DFT results

perovskite potassium nickel trifluoride (Pm-3m, No. 221)
functional: r²SCAN+rVV10
a: 3.977 angstrom
experiment: a = 4.012 Å (cubic perovskite, X-ray diffraction)

CdP4 (P21/c)
functional: r²SCANh
cell volume per atom: 20.6 A^3/atom
experiment: volume 20.67 Å³/atom (diffraction)

2H-molybdenum diselenide
functional: vdW-DF3-opt2
cell volume per atom: 20.3 A^3/atom

monoclinic Fe$_4$Al$_{13}$
functional: revPBE
formation energy: -0.31 eV per atom

YSAG (yttrium scandium aluminum garnet)
functional: r²SCAN+D3
cell volume per atom: 11.6 A^3/atom
experiment: volume 11.55 Å³/atom (diffraction)

Hg$_3$Se$_2$Br$_2$ (C2/m, No. 12)
functional: PBE0
calculated band-gap energy: 3.19 eV
experiment: band gap 2.22 eV (direct)

cubic sodium chlorate
functional: vdW-DF2
cell volume per atom: 14.6 A^3/atom
experiment: volume 14.24 Å³/atom (diffraction)

ZnSc2S4 (Fd-3m)
functional: revTPSS
cell volume per atom: 20.7 A^3/atom

TiAu2 (I4/mmm)
functional: LDA
remark: in its own antiferromagnetic order
net spin moment: 0.00 μB per atom

zircon-type lutetium phosphate
functional: r²SCAN+rVV10
C$_{33}$: 403 GPa
C$_{44}$: 88.4 GPa
C$_{66}$: 23.2 GPa
experiment: C33 382 GPa (Brillouin scattering), C44 84.6 GPa (Brillouin scattering), C66 21.7 GPa (Brillouin scattering)

orthorhombic perovskite NaOsO$_3$
functional: r²SCAN, corrected for spin-orbit coupling
formation energy: -1.44 eV per atom

1T-vanadium diselenide (P-3m1, No. 164)
functional: optB86b-vdW
C$_{33}$: 41.7 GPa
C$_{44}$: 16.7 GPa
C$_{66}$: 53.5 GPa

BaFe2Se3 (Pnma)
functional: r²SCAN+D3
remark: in its own antiferromagnetic order
net spin moment: 0.00 μB per atom

PbVO2(SeO3)F (Pbca)
functional: PBE
a: 8.329 angstrom
b-axis length: 13.228 angstrom
lattice parameter c: 10.024 angstrom
experiment: a = 8.147, b = 13.026, c = 9.812 Å (293 K, diffraction, on the paper's own axes)

LaCuOSe (P4/nmm)
functional: BLYP
a: 4.142 angstrom
lattice parameter c: 9.153 angstrom
experiment: a = 4.066, c = 8.812 Å

alpha′-gallium(III) sulfide (Cc, No. 9)
functional: HSE06
remark: the highest of several in any direction
longitudinal optical phonon frequency at the Γ point: 437 cm-1
experiment: Ga2S3 (γ, F-43m): zone-centre LO phonon 10.8 THz (298 K, infrared reflectivity)